monoclinic V3InO9 [No. 15] / HSE / computed band gap 4.33 eV
rock salt ThC [No. 225], spin-unpolarized / r²SCAN / computed band gap 0.00 eV [measured: ThC (Fm-3m): band gap 0 eV (a metal, no gap)]
monoclinic VLaO4 [No. 14] / HSE / computed band gap 5.27 eV [measured: band gap 3.5 eV (monoclinic monazite, powder)]
monoclinic TiMnSe4 [No. 10] / r2SCAN+U+rVV10 / computed band gap 0.00 eV
tetragonal Bi2SmO4Br [No. 123] / HSE (remark: 4f levels left out) / computed band gap 2.15 eV
cubic Al24Sr16PO48Se3 [No. 216] / HSE / computed band gap 0.00 eV
tetragonal ordered GaSb0.5P0.5 [No. 122] / evGW0 / computed band gap 1.68 eV
Al3Sc2Gd3O12 garnet / HSE / computed band gap 5.87 eV
tetragonal Zn6GeSi2Se12 [No. 121] / r²SCAN / computed band gap 2.24 eV
cubic BiSnTi6 [No. 200] / r²SCAN / computed band gap 0.00 eV
tetragonal BiAgCuBaSb [No. 129] / r2SCAN+rVV10 / computed band gap 0.00 eV
tetragonal PdPr2BaO5 [No. 127] / r²SCAN (remark: 4f levels left out) / computed band gap 2.72 eV
tetragonal Ga2CoO4 [No. 91] / HSE / computed band gap 2.80 eV [measured: Ga2CoO4 (Fd-3m): optical gap 3.55 eV (single crystal, melt-grown bulk, ellipsometry)]
rhombohedral Ti8O13 [No. 148] / DD-r2SCANH / computed band gap 0.33 eV
DyCuW2O8 [P-1] / HSE (remark: 4f levels left out) / computed band gap 2.34 eV
monoclinic TaGaO4 [No. 12] / HSE / computed band gap 5.85 eV [measured: TaGaO4 (P2/c): band gap 4.61 eV (powder, diffuse reflectance)]
tetragonal TiGeSb [No. 129] / r2SCAN+rVV10 / computed band gap 0.00 eV
tetragonal TaCsN2 [No. 122] / HSE / computed band gap 3.24 eV [measured: TaCsN2 (Fd-3m): band gap 2.2 eV (powder, diffuse reflectance)]
tetragonal Cd2GeSiP4 [No. 82] / HSE / computed band gap 2.08 eV
orthorhombic Nb2CaN4 [No. 62] / HSE / computed band gap 2.16 eV
tetragonal In8Te3Se16S [No. 87] / HSE / computed band gap 1.93 eV
tetragonal B2CS [No. 115] / r2SCAN+rVV10 / computed band gap 0.39 eV
Pd5Se4 [P21/c] / r²SCAN / computed band gap 0.00 eV
monoclinic ZrO2 / an optimally tuned hybrid with spin-orbit coupling / computed band gap 5.73 eV [measured: band gap 5.5 eV]